DFT results

hausmannite (manganese(II,III) oxide) was studied in BLYP (remark: without LO-TO splitting), where its highest phonon wavenumber at q = 0 (without LO–TO splitting) equals 581 cm-1. As measured, Mn3O4 (I41/amd) has a highest zone-centre phonon of 660 cm⁻¹ (tetragonal spinel, single crystal, 300 K, Raman scattering).
Within revPBE, Ca12Al14O33 (I-4) is found to have a formation energy from the elements of -2.9 eV/atom. Measurements on Ca12Al14O33 (I-43d) find a formation enthalpy of -19414 kJ/mol (298 K).
cubic zirconia (Fm3̄m) was studied in r2SCAN+rVV10, where its calculated electronic band gap equals 3.9 eV. In the lab, it shows a band gap of 5.7 eV (cubic).
galenobismutite (PbBi₂S₄) was studied in LDA, where its unit-cell edge length a equals 11.522 Å, its length of lattice vector b equals 4.019 Å and its unit-cell edge length c equals 14.330 Å. Measurements on PbBi2S4 (Pnma) find a = 11.742, b = 4.081, c = 14.522 Å (diffraction, on the paper's own axes).
Within PBE0, monoclinic K₃Cr₂P₃S₁₂ (P2₁/c) (r2SCAN+rVV10 optimized structure) is found to have a calculated electronic band gap of 3.8 eV.
Within LAK, PdIn (Pm-3m) is found to have a longitudinal sound velocity of 3.80 km/s, a S-wave velocity V_S of 1.72 km/s and a Debye temperature (Θ_D) of 214 K.
perovskite rubidium manganese fluoride was studied in BLYP, where its unit-cell edge length a equals 4.340 Å. As measured, it has a = 4.25 Å.
orthorhombic cesium tin iodide (Pnma) was studied in rVV10 (remark: it relaxed far from the starting structure), where its cell volume per atom equals 46 A^3/atom. In the lab, it shows a volume of 43.59 Å³/atom (300 K, diffraction).
Within PBE+D3, Ti2CS (P63/mmc) is found to have a longitudinal sound velocity of 9.01 km/s, a S-wave velocity V_S of 5.52 km/s and a Debye temperature (Θ_D) of 789 K. In the lab, it shows a longitudinal speed of sound of 8180 m/s (polycrystal), a transverse speed of sound of 5.2 km/s (hexagonal 211 MAX phase, ceramic, 300 K, ultrasonic echo-pulse) and a Debye temperature of 745 K (hexagonal 211 MAX phase, ceramic, 300 K, from elastic constants, ultrasonic time-of-flight).
trigonal Mn₄Nb₂O₉ (P3̄c1) was studied in r2SCAN+D3 (remark: D3 may have made this false), where its unit-cell edge length a equals 5.307 Å and its unit-cell edge length c equals 14.226 Å. Measurements on it find a = 5.324, c = 14.322 Å (powder, 295 K, X-ray diffraction).
ilmenite-type magnesium metasilicate was studied in vdW-DF-cx, where its C33 equals 344 GPa, its C44 equals 102 GPa and its C66 equals 144 GPa. Measurements on MgSiO3 (R-3) find a C33 of 382 GPa (ilmenite structure, 298 K), a C44 of 104 GPa (single crystal, Brillouin spectroscopy at room conditions) and a C66 of 152 GPa (ilmenite, single crystal).
orthorhombic LaPt (Cmcm) was studied in r2SCAN+rVV10, where its cohesive energy E_coh equals 6.41 eV/atom.
CaI2 (P-3m1) was studied in vdW-DF2, where its unit-cell edge length a equals 4.601 Å and its unit-cell edge length c equals 7.140 Å. Experimentally, it has a = 4.48 Å (CdI2 type).
YAP (yttrium orthoaluminate) was studied in HSE06+D3 (remark: of the electrons alone, at long wavelengths), where its refractive index n equals 1.93 and its refractive index anisotropy (Δn) equals 0.0257. In experiments on YAlO3 (Pnma), the refractive index is 1.95 and the size of the birefringence is 0.017 (single crystal, at 589 nm).
Within AM05, ZnAl2O4 spinel (Fd-3m) is found to have a polycrystalline shear modulus G of 105 GPa, an isotropic Young's modulus of 267 GPa, an isotropic transverse contraction ratio of 0.276, a C11 of 288 GPa, a C12 of 154 GPa and a C13 of 154 GPa. Experimentally, it has a shear modulus of 95.1 GPa (gahnite, Voigt-Reuss-Hill average, Brillouin scattering), a Young's modulus of 242 GPa (spinel, ceramic, fully dense), a C11 of 295 GPa (spinel, single crystal, 298 K, Brillouin scattering) and a C12 of 163 GPa (spinel, single crystal, 298 K, Brillouin scattering).
Within r2SCAN+rVV10 with independent particles and HSE06's gap, where absorption reaches 1 per μm, monoclinic Tl₂CeP₂S₇ (P2₁/c) (r2SCAN+rVV10 optimized structure) is found to have a calculated optical energy gap of 3.74 eV.